{"formula": "rhombohedral NbS2", "sg": "R-3m, #166", "case": "biaxially strained by -1.2% in the (0001) plane", "xc": "rVV10", "cell volume per atom [Å3/atom]": 20.0}
{"formula": "Hf2MoPt", "sg": "P4/mmm", "xc": "rSCAN", "cell volume per atom [Å3/atom]": 17.9}
{"formula": "trigonal Hf2ZrSn2Se10", "sg": "P-3m1, #164", "case": "biaxially strained by +2% in the (0001) plane", "xc": "r²SCAN+D3(BJ)", "cell volume per atom [Å3/atom]": 26.4}
{"formula": "SrP", "sg": "C2/m", "xc": "WC", "cell volume per atom [Å3/atom]": 29.9, "expt.": "SrP (P-62m): volume 28.14 Å³/atom (diffraction)"}
{"formula": "monoclinic Ca2LaYCu2Se6", "sg": "Pm, #6", "xc": "HSE06 hybrid DFT", "cell volume per atom [Å3/atom]": 25.1}
{"formula": "YbBr2", "sg": "Pnnm", "xc": "MS-PBEl", "cell volume per atom [Å3/atom]": 33.6, "expt.": "volume 33.46 Å³/atom (diffraction)"}
{"formula": "trigonal MnCo4Pd", "sg": "P3m1, #156", "xc": "DFT (PBEsol)", "remark": "doubtful", "cell volume per atom [Å3/atom]": 11.1}
{"formula": "orthorhombic Sn2CdS3", "sg": "Cmmm, #65", "case": "ordered Cmmm structure", "xc": "r²SCAN+D3(BJ)", "cell volume per atom [Å3/atom]": 22.6}
{"formula": "rhombohedral In2GaAlP4", "sg": "R3m, #160", "xc": "DFT (PBEsol)", "cell volume per atom [Å3/atom]": 22.8}
{"formula": "hexagonal UReB3", "sg": "P6_3/mmc, #194", "case": "uniaxial strain ε = +0.8% along [11-20]", "xc": "MACE-MPA-0 (machine-learned potential)", "cell volume per atom [Å3/atom]": 11.5, "expt.": "unstrained UReB3 (P63/mmc): volume 11.40 Å³/atom (diffraction)"}
{"formula": "orthorhombic Mo2IrCo5", "sg": "Amm2, #38", "xc": "mBEEF", "cell volume per atom [Å3/atom]": 11.8}
{"formula": "tetragonal Zr7Mo", "sg": "P4/mmm, #123", "xc": "r2SCAN meta-GGA", "cell volume per atom [Å3/atom]": 22.2}
{"formula": "rhombohedral CdHfO3", "sg": "R-3, #148", "xc": "MACE-MPA-0 (machine-learned potential)", "cell volume per atom [Å3/atom]": 13.5}
{"formula": "Cu2ZnCl4", "sg": "I-42m", "xc": "MACE-MPA-0 (machine-learned potential)", "cell volume per atom [Å3/atom]": 23.3}
{"formula": "cubic Mn3FeRu12", "sg": "Im-3m, #229", "xc": "DFT (PBEsol)", "cell volume per atom [Å3/atom]": 12.8}
{"formula": "D019 Ti3Sn", "sg": "P6_3/mmc, #194", "case": "biaxially strained by -2% in the (0001) plane", "xc": "DFT (PBEsol)", "cell volume per atom [Å3/atom]": 16.9}
{"formula": "hexagonal LaSeH", "sg": "P-6m2, #187", "xc": "MACE-MPA-0+D3(BJ) (machine-learned potential)", "cell volume per atom [Å3/atom]": 19.1}
{"formula": "cubic CaMg2La", "sg": "Fm-3m, #225", "xc": "DFT (PBEsol)", "cell volume per atom [Å3/atom]": 30.1}
{"formula": "rhombohedral OsNiF6", "sg": "R-3, #148", "xc": "DFT (PBEsol)", "cell volume per atom [Å3/atom]": 12.4}
{"formula": "tetragonal FeNi5", "sg": "P4/mmm, #123", "xc": "EAM (force field)", "cell volume per atom [Å3/atom]": 11.0}
{"formula": "orthorhombic Zr3Ti3C2N4", "sg": "Pmm2, #25", "case": "uniaxial strain ε = +2.4% along [010]", "xc": "r2SCAN meta-GGA", "cell volume per atom [Å3/atom]": 11.3}
{"formula": "triclinic C6H14N4O4Te2", "sg": "P-1, #2", "case": "2 GPa", "xc": "vdW-DF3-opt1", "cell volume per atom [Å3/atom]": 9.6}
{"formula": "rhombohedral In5Ga2As2Sb5", "sg": "R3m, #160", "case": "1 GPa", "xc": "DFT (PBEsol)", "cell volume per atom [Å3/atom]": 30.5}
{"formula": "tetragonal WTi5Al2", "sg": "P-4m2, #115", "xc": "HSEsol", "remark": "doubtful", "cell volume per atom [Å3/atom]": 16.1}
{"formula": "orthorhombic ordered GaSe0.25S0.75", "sg": "Cmmm, #65", "xc": "PET-OMAD-S (machine-learned potential)", "cell volume per atom [Å3/atom]": 18.2}
{"formula": "Mn2CoPd9", "sg": "I4/mmm", "case": "I4/mmm order with 56% unlike pairs", "xc": "DFT (PBEsol)", "cell volume per atom [Å3/atom]": 14.1}
{"formula": "Ta2HfVC3", "sg": "Cm", "xc": "PET-OMat-S (machine-learned potential)", "cell volume per atom [Å3/atom]": 12.4}
{"formula": "BaAuZn2Ge", "sg": "I4mm", "xc": "HSE06 hybrid DFT", "cell volume per atom [Å3/atom]": 22.4}
{"formula": "tetragonal WCu2Zn", "sg": "P4/mmm, #123", "xc": "HSE06 hybrid DFT", "cell volume per atom [Å3/atom]": 13.3}
{"formula": "tetragonal Hf2TiGe2", "sg": "P4/mbm, #127", "xc": "DFT (PBEsol)", "cell volume per atom [Å3/atom]": 17.5}
{"formula": "rhombohedral KGdTe2", "sg": "R-3m, #166", "xc": "SevenNet-0 (machine-learned potential)", "cell volume per atom [Å3/atom]": 37.2, "expt.": "volume 35.66 Å³/atom (diffraction)"}
{"formula": "tetragonal Ba5In", "sg": "P4/mmm, #123", "case": "uniaxial strain ε = -1% along [100]", "xc": "r2SCAN meta-GGA", "cell volume per atom [Å3/atom]": 56.7}